With B3LYP, we obtain for Hg2SO4 [P2/c] an a of 6.317 Å, a unit-cell edge length b of 4.715 Å, a lattice constant c of 8.710 Å and a crystallographic angle β of 93.32 °. In experiments on it, a = 6.277, b = 4.429, c = 8.36 Å (single crystal, 295 K, single-crystal X-ray diffraction, on the paper's own axes).
With LAK, we obtain for CoGa3 [P4_2/mnm] a m_spin(Co) of 1.09 μ_B.
Calculations on skutterudite CeOs4P12 with vdW-DF2 yield a theoretical band gap of 0.00 eV. Experiment gives CeOs4P12 (Im-3) an optical gap of 0.3 eV (filled skutterudite, optical).
Calculations on orthorhombic germanium disulfide [Fdd2] with r2SCAN yield a volume per atom of 26.8 Å³/atom. As measured, GeS2 (Fdd2) has a volume of 24.82 Å³/atom (diffraction).
Calculations on scheelite-type strontium molybdate [I4_1/a] with RPBE (remark: the highest polar mode's) yield a frequency of the q = 0 transverse optical mode of 775 cm⁻¹.
Calculations on Re2C [P6_3/mmc] with rev-vdW-DF2 yield a C33 of 955 GPa, a C44 of 257 GPa and a C66 of 253 GPa.
Calculations on Zr2Ag [I4/mmm] with PBE yield a volume per atom of 21.5 Å³/atom. In the lab, Zr2Ag (I4/mmm) shows a volume of 21.08 Å³/atom (diffraction).
Calculations on pyrochlore neodymium zirconate with r2SCAN yield a longitudinal velocity of sound of 6.90 km s⁻¹.